- ScKO<sub>2</sub> (P6<sub>3</sub>/mmc), external pressure of 1.5 GPa: GGA-PBE average volume per atom 15.7 Å3/atom
- Ag<sub>2</sub>Al<sub>3</sub> (P-3m1): GGA-PBE average volume per atom 18.2 Å3/atom
- ScHf<sub>4</sub>N<sub>5</sub> (I4/m), uniaxially strained by -2% along [110]: GGA-PBE average volume per atom 11.5 Å3/atom
- OsRuAl<sub>4</sub> (C2/m): PET-MAD-S 1.6 (machine-learned potential) average volume per atom 13.8 Å3/atom
- Sn<sub>2</sub>InTaO<sub>6</sub> (P4/mmm): GGA-PBE average volume per atom 14.1 Å3/atom
- Ge<sub>5</sub>SiC<sub>2</sub> (R3m), (0001) in-plane biaxial strain of +2%: GGA-PBEsol average volume per atom 17.1 Å3/atom
- hexagonal BaVSe3 (P63/mmc), +1.5% biaxial strain in the (0001) plane: GGA-PBE average volume per atom 26.1 Å3/atom; vs expt.: unstrained BaVSe3 (P63/mmc): volume 24.87 Å³/atom (diffraction)
- NiNb<sub>2</sub>S<sub>5</sub> (Cmcm): PBE+D3(BJ) average volume per atom 18.7 Å3/atom
- GeSi5 (I-4m2): PET-OMAD-S (machine-learned potential) average volume per atom 20.4 Å3/atom
- RuCoSi4 (R-3m), at 16 GPa: GGA-PBE average volume per atom 13.0 Å3/atom
- Sc<sub>2</sub>InGaO<sub>6</sub> (R3), (0001) in-plane biaxial strain of -3.6%: GGA-PBEsol average volume per atom 11.0 Å3/atom
- Cs<sub>2</sub>CuF<sub>6</sub> (Fm-3m), (001) in-plane biaxial strain of -4.5%: GGA-PBEsol average volume per atom 18.7 Å3/atom; vs expt.: unstrained Cs2CuF6 (Fm-3m): volume 19.41 Å³/atom (diffraction)
- Cd5ZnS3Se3 (P3m1), -1% biaxial strain in the (0001) plane: DFT-LDA average volume per atom 24.1 Å3/atom
- PtPdNi<sub>2</sub>Si<sub>2</sub>Ge<sub>2</sub> (Pm): GGA-PBEsol average volume per atom 14.0 Å3/atom
- body-centered cubic metallic lead: r²SCAN average volume per atom 30.8 Å3/atom; vs expt.: Pb (Fm-3m): volume 30.33 Å³/atom (diffraction)
- Mg<sub>2</sub>TiGeO<sub>6</sub> (R3), uniaxially strained by +1% along [0001]: rigid-ion Morse (force field) average volume per atom 10.3 Å3/atom